DFT results

Formula & Symmetry & System & Functional & Remark & Result & experimental value \\
\hline
CaGe$_{2}$Cl$_{4}$ & P-3m1 & - & HSEsol & - & calculated direct band gap 1.11 eV; density 2.62 g cm⁻³; energy relative to competing phases 37 meV atom⁻¹ & - \\
LiGe2N3 & Cmc21 & - & r2SCAN meta-GGA & - & density 4.86 g cm⁻³; energy relative to competing phases -133 meV atom⁻¹; crystal binding energy relative to isolated atoms 4.40 eV atom⁻¹ & - \\
K4ZnP2 & R-3m & - & r2SCAN+rVV10 & - & calculated energy gap 1.31 eV & - \\
KH & Fm-3m & - & r2SCAN+rVV10 & - & heat of formation -0.31 eV atom⁻¹ & formation enthalpy = -13.6 kcal/mol (298 K) \\
post-perovskite Mn$_{2}$O$_{3}$ & - & - & r2SCAN+rVV10 & - & net magnetization 0.00 μB/atom & - \\
LuBrF2 & Pmmn & - & HSE06+D3 & - & average volume per atom 18.2 Å³/atom & - \\
ordered Mg$_{0.5}$Cd$_{0.5}$Te & Pmc2$_{1}$ & - & r2SCAN+rVV10 & - & elastic shear modulus 13 GPa; Young modulus 35 GPa & - \\
EuPt$_{4}$Ag & F-43m & - & r2SCAN meta-GGA & - & average volume per atom 18.2 Å³/atom & - \\
Pb$_{3}$(CO$_{3}$)$_{2}$F$_{2}$ & C2 & - & r2SCAN+rVV10 & - & calculated energy gap 4.28 eV & - \\
SrReO3 & Pnma & - & r2SCAN meta-GGA & - & density 8.58 g cm⁻³; crystal binding energy relative to isolated atoms 5.88 eV atom⁻¹ & - \\
LiCu$_{3}$Si & P4/nmm & - & r2SCAN meta-GGA & - & density 6.49 g cm⁻³; energy relative to competing phases 27 meV atom⁻¹; crystal binding energy relative to isolated atoms 3.74 eV atom⁻¹; electronic density of states at the Fermi level N(E$_{F}$) 0.26 per eV per atom & - \\
PbMo6S8 & R-3 & - & DFT (PBE) & - & average volume per atom 19.2 Å³/atom & volume = 18.63 Å³/atom (diffraction) \\
CuIn$_{2}$AsTe$_{2}$ & I-4m2 & - & HSE06 hybrid DFT & - & heat of formation -0.40 eV atom⁻¹ & - \\
Mo2(OH)Cl5 & Pm & - & HSE06+D3 & - & calculated direct band gap 2.97 eV; density 3.46 g cm⁻³ & - \\
GdCoAl$_{3}$ & Pm-3m & - & r2SCAN meta-GGA & - & heat of formation -0.33 eV atom⁻¹ & - \\
K$_{2}$SrGe$_{4}$ & R3m & - & HSE06 hybrid DFT & - & calculated energy gap 1.30 eV & - \\
WCl4 & P-1 & - & r2SCAN+U+rVV10 & the magnetic order is undecided & μ$_{0M}$ 0.19 T; energy by which FM order is favored over the best competing order 0.0 meV per magnetic atom & - \\
Mn$_{5}$AlGe$_{2}$ & Cmcm & - & r2SCAN meta-GGA & - & maximum local moment m$_{max}$ 3.49 μB; μ$_{0M}$ 1.59 T; abs((N_↑ − N_↓)/(N_↑ + N_↓)) at E$_{F}$ 44 %; energy by which FM order is favored over the best competing order 7 meV per magnetic atom & - \\
MnSiB & Cmcm & NM calculation & r2SCAN meta-GGA & - & bulk elastic modulus 237 GPa & - \\
LiYBr2 & P63/mmc & - & r2SCAN meta-GGA & - & net magnetization 0.00 μB/atom & - \\
MnVO$_{3}$(AsO$_{4}$) & P1 & - & r2SCAN+U & - & density 4.06 g cm⁻³; energy relative to competing phases 35 meV atom⁻¹ & - \\
NaLaMg$_{2}$Pb$_{2}$ & P4/nmm & - & r2SCAN meta-GGA & - & density 5.92 g cm⁻³; energy relative to competing phases -11 meV atom⁻¹; crystal binding energy relative to isolated atoms 2.80 eV atom⁻¹; electronic density of states at the Fermi level N(E$_{F}$) 0.43 per eV per atom & - \\
CaMg$_{4}$SnSb$_{2}$ & R-3m & - & vdW-DF-cx & - & heat of formation -0.55 eV atom⁻¹ & - \\
BaBiF$_{6}$ & C222 & - & r2SCAN+rVV10 & - & net magnetization 0.00 μB/atom & - \\